La2S2Te (P-3m1, trigonal) by HSEsol → calculated band-gap energy 2.6 eV
Ga3Sb2N, isolated sheet by LDA → calculated band-gap energy 0.0 eV
AlBAs2 (I212121, orthorhombic), -2% uniaxial strain along [001] by HSE06@PBE → calculated band-gap energy 1.3 eV
zinc-blende CdS (F-43m), at 2 GPa by LDA+SOC → calculated band-gap energy 0.9 eV; vs experiment: CdS (sphalerite, F-43m) at ambient pressure: band gap 2.4 eV
Sc3AlB2N6 (Cm) by r2SCAN → calculated band-gap energy 2.5 eV
BiSb3Se2Te4, isolated sheet, +1.6% uniaxial strain in its plane, at right angles to a shortest lattice vector, other dimensions held by HSE06 → calculated band-gap energy 0.9 eV
HfSSe (P3m1, trigonal) by PBE+D3(BJ) → calculated band-gap energy 0.5 eV
K3TaNb2O9 (P4mm), +2% uniaxial strain along [110] by HSE06@PBE → calculated band-gap energy 3.4 eV
ZrTaNb2N4 (P-6m2, hexagonal) by r²SCAN+rVV10 → calculated band-gap energy 0.0 eV
CoCu2Al3 (Fmm2, orthorhombic), at 5 GPa by PBEsol → calculated band-gap energy 0.0 eV
TiSiC2 (Cm, monoclinic), at 2 GPa by HSEsol → calculated band-gap energy 1.7 eV
W2MoS3Se3, isolated sheet by HSE06@PBE → calculated band-gap energy 2.3 eV
B2 ErZn (Pm-3m, cubic), +1% uniaxial strain along [110] by PBEsol → calculated band-gap energy 0.0 eV
ruthenium metal (Ru), -0.5% biaxial strain in the (0001) plane by r2SCAN → calculated band-gap energy 0.0 eV; vs experiment: unstrained Ru (P63/mmc): band gap 0 eV (a metal, no gap)
nickel(II) carbonate (NiCO3) (R-3c, rhombohedral) by LDA+U → calculated band-gap energy 3.6 eV
ordered Hf0.5Zr0.5O2 (P-4m2, tetragonal), -0.8% uniaxial strain along [001] by HSE06@PBE → calculated band-gap energy 6.2 eV
wurtzite magnesium telluride, +0.8% uniaxial strain along [0001] by GW (G₀W₀@PBEsol) → calculated band-gap energy 3.5 eV; vs experiment: unstrained MgTe (β, wurtzite, P63mc): band gap 3.49 eV (direct)
NbSnSe2Te2 (P2/m), -3% biaxial strain in the (001) plane by LDA → calculated band-gap energy 0.0 eV
ZnSn3O4 (P4mm) by rev-vdW-DF2 → calculated band-gap energy 1.2 eV
Sn4Ge3Si5 (Cm), -1% biaxial strain in the (010) plane by revPBE → calculated band-gap energy 0.0 eV
ordered CdSe0.2Te0.8 (C2/m, monoclinic), on the lattice of Sn5SeTe4 by PBE → calculated band-gap energy 0.0 eV; vs experiment: unstrained CdSe0.2Te0.8 (alloy, F-43m): band gap 1.43 eV (photoluminescence)
zinc orthovanadate (Zn3V2O8) (Cmce, orthorhombic), +2.4% biaxial strain in the (100) plane, other dimensions held by PBE → calculated band-gap energy 2.7 eV; vs experiment: unstrained Zn3V2O8 (Cmce): band gap 2.96 eV (powder, UV-vis absorption edge with integrating sphere)
ordered Na0.5Li0.5Cl (P4/mmm, tetragonal), -4.5% biaxial strain in the (001) plane, other dimensions held by PBEsol → calculated band-gap energy 5.6 eV
Cd2HgTe3 (P3m1) by PBE (remark: doubtful: so small a gap may close between the k-points) → calculated band-gap energy 0.1 eV
TiMoSe2S2 (P-6m2), -3% biaxial strain in the (0001) plane, other dimensions held by GFN1-xTB (tight binding) (remark: doubtful: it relaxed to a cell whose proportions differ from the given one's by over 8%) → calculated band-gap energy 0.3 eV
LuSi2NbO8 (I-4m2, tetragonal), +3.6% biaxial strain in the (100) plane by PBEsol → calculated band-gap energy 2.6 eV
corundum-type In2O3 (R-3c), +2% biaxial strain in the (11-20) plane, other dimensions held by HSE06@PBE → calculated band-gap energy 2.4 eV; vs experiment: unstrained In2O3 (corundum (α), R-3c): optical gap 3.7 eV
tungsten disulphide (WS2) (P63/mmc, hexagonal), +0.75% uniaxial strain along [1-100] by GLLB-SC → calculated band-gap energy 1.4 eV; vs experiment: unstrained WS2 (P63/mmc): band gap 1.3 eV (approximate)
BiNbC2 (P63mc, hexagonal) by PBE → calculated band-gap energy 0.4 eV
Sc2Ge2Se5, isolated sheet by HSE06 → calculated band-gap energy 1.2 eV
CuInPI (I212121, orthorhombic), +1.5% shear strain between [010] and [001] by HSE06 (remark: doubtful: the step to a band edge, which was taken from another method's bands, may not hold here) → calculated band-gap energy 1.1 eV
BC8 carbon by rSCAN → calculated band-gap energy 2.5 eV; vs experiment: C (phase not stated): band gap 5.4 eV